Computed values

HSEsol gives CuScS2 [I-42d, No. 122] a mean atomic volume of 20.6 Å³ per atom. As measured, CuScS2 (P3m1) has a volume of 18.40 Å³/atom (diffraction).
DFT (r2SCAN) gives CaLuAlO4 [P4/nmm, No. 129] a mean atomic volume of 11.6 Å³ per atom.
DFT-PBEsol gives Pb2HgF6 [P31c] a mean atomic volume of 15.0 Å³ per atom.
DFT (r2SCAN) predicts that TiTaB4 [Immm, No. 71] has a mean atomic volume of 8.8 Å³ per atom.
DFT (r2SCAN) predicts that Tl3VO4 [Imm2, No. 44] has a mean atomic volume of 19.7 Å³ per atom.
DFT (r2SCAN) predicts that LuTaO4 [I41/amd] has a mean atomic volume of 14.2 Å³ per atom. As measured, LuTaO4 (P2/c) has a volume of 11.92 Å³/atom (diffraction).
DFT (r2SCAN) predicts that NaMnZnSb2 [P3m1] has a mean atomic volume of 25.9 Å³ per atom.
DFT (r2SCAN) gives Nb3SnH [P42/mmc, No. 131] a mean atomic volume of 15.4 Å³ per atom.
DFT (r2SCAN) gives Ca3EuH8 [Cmmm, No. 65] a mean atomic volume of 13.7 Å³ per atom.
DFT (r2SCAN) gives CsLuHfO4 [P2/c, No. 13] a mean atomic volume of 19.2 Å³ per atom.
DFT (r2SCAN) predicts that LuAgSn2 [P4/mmm, No. 123] has a mean atomic volume of 22.6 Å³ per atom.
r²SCAN+rVV10 predicts that In2TeCl6 [Fm-3m, No. 225] has a mean atomic volume of 27.8 Å³ per atom.
r²SCAN+rVV10 predicts that RbTlBr3 [P-1] has a mean atomic volume of 32.8 Å³ per atom.
DFT (r2SCAN) predicts that KCr2OsO6 [C2221] has a mean atomic volume of 14.6 Å³ per atom.
DFT (r2SCAN) predicts that eitelite Na2Mg(CO3)2 has a mean atomic volume of 10.4 Å³ per atom. Experiment gives it a volume of 10.52 Å³/atom (diffraction).
DFT (r2SCAN) gives Fe7RhN [P4/mmm, No. 123] a mean atomic volume of 11.7 Å³ per atom.
DFT (r2SCAN) gives LuCl2 [P42/mnm, No. 136] a mean atomic volume of 25.5 Å³ per atom.
r²SCAN+D4 gives SbS24I3 [R3m, No. 160] a mean atomic volume of 28.2 Å³ per atom. As measured, SbS24I3 (R3m) has a volume of 28.12 Å³/atom (diffraction).
DFT-PBE predicts that NaBaInP2 [Cmc21, No. 36] has a mean atomic volume of 26.4 Å³ per atom.
DFT (r2SCAN) predicts that Hf2Zr [Pmmm, No. 47] has a mean atomic volume of 22.4 Å³ per atom.
r²SCAN+rVV10 gives NaLi2AlF6 [P21, No. 4] (non-spin-polarized) a mean atomic volume of 9.6 Å³ per atom.
r²SCAN+rVV10 predicts that NaRh2As2 [Pnma] has a mean atomic volume of 19.6 Å³ per atom.
r²SCAN+rVV10 gives spinel CdAl2O4 [Fd-3m] a mean atomic volume of 10.4 Å³ per atom.
DFT (r2SCAN) predicts that Ag2CdGeS4 [Pmn21] has a mean atomic volume of 23.0 Å³ per atom.
r²SCAN+rVV10 predicts that CsMn4P3 [P4/mmm, No. 123] has a mean atomic volume of 21.0 Å³ per atom.
r²SCAN+D4 gives SBr2 [P21, No. 4] a mean atomic volume of 30.6 Å³ per atom.
DFT-PBE gives LiSrTe2 [P4/nmm, No. 129] a mean atomic volume of 29.8 Å³ per atom.
r²SCAN+rVV10 predicts that LiMnGeF7 [P3] has a mean atomic volume of 11.1 Å³ per atom.
DFT-PBE gives TiS [Pm-3m, No. 221] a mean atomic volume of 14.2 Å³ per atom. Measurements on TiS (R-3m) find a volume of 14.86 Å³/atom (diffraction).
r²SCAN+rVV10 predicts that Sr2Ni2GeP [Pnma, No. 62] has a mean atomic volume of 21.1 Å³ per atom.
r²SCAN+rVV10 gives TlPbCl3 [Cmcm, No. 63] a mean atomic volume of 29.9 Å³ per atom.
DFT (r2SCAN) predicts that Ag2PdCl5 [P-1, No. 2] has a mean atomic volume of 22.9 Å³ per atom.